Computed values

Formula & Symmetry & System & expt. & Functional & Remark & Top optical phonon [cm-1] \\
\hline
CrSi2 & P6422 & -2.25% biaxial strain in the (0001) plane & CrSi2 (P6222): highest zone-centre phonon = 456 cm⁻¹ (the highest Raman-active mode, at 295 K, by Raman spectroscopy, on a single crystal) & DFT-PBE & without LO-TO splitting & 484 \\